Computed values

[TASK] SSe7W4 (space group P3m1), uniaxial [1-100] strain of +1.2%: computed minimum direct band gap = 1.135 eV
[r²SCAN0] 2H-tungsten diselenide: computed minimum direct band gap = 2.953 eV; vs observed: smallest direct gap = 1.69 eV (0 K, reflectance of the A exciton)
[PBE0@PBE] lithium metasilicate (Li2SiO3) (space group Cmc21), (001) in-plane biaxial strain of -1.2%: computed minimum direct band gap = 8.355 eV
[HSE06] AsLi2O6Ta (space group P4/m), using the Li2TaNbO6 cell parameters: computed minimum direct band gap = 2.221 eV
[GGA-PBE] AsCl6K2Na (space group Fm-3m), at 2 GPa: computed minimum direct band gap = 3.236 eV
[HSE06] AlN4Y3 (space group R-3m): computed minimum direct band gap = 2.185 eV
[PBE0] AlAsInP (space group Pmm2), sheared by +4.5% between the [100] and [001] axes: computed minimum direct band gap = 2.461 eV
[PBE0] antifluorite magnesium germanide: computed minimum direct band gap = 2.430 eV; vs observed: smallest direct gap = 1.64 eV (antifluorite, E0 transition at k = 0, tentative assignment, electroreflectance)
[GGA-PBEsol] orthorhombic perovskite potassium niobium oxide: computed minimum direct band gap = 2.750 eV
[GW (G₀W₀@PBE)] AlN2Sc (space group P4/mmm), (001) in-plane biaxial strain of +2%: computed minimum direct band gap = 1.832 eV
[GW (G₀W₀@PBE)] half-Heusler BiNiY, (001) in-plane biaxial strain of +1.5%: computed minimum direct band gap = 0.790 eV
[GGA-PBEsol] AlBNP (space group R3m): computed minimum direct band gap = 1.560 eV
[r²SCAN+D4] AlAs6In7P2 (space group Pm), at 4 GPa: computed minimum direct band gap = 0.719 eV
[GW (G₀W₀@PBE)] GeSi (space group P-6m2), (10-10) in-plane biaxial strain of -0.5%: computed minimum direct band gap = 0.928 eV
[GGA-PBEsol] monoclinic hafnia: computed minimum direct band gap = 4.046 eV; vs observed: smallest direct gap = 5.61 eV (monoclinic, powder, 300 K, diffuse reflectance)
[GGA-PBEsol] wurtzite tin carbide (space group P63mc): computed minimum direct band gap = 0.769 eV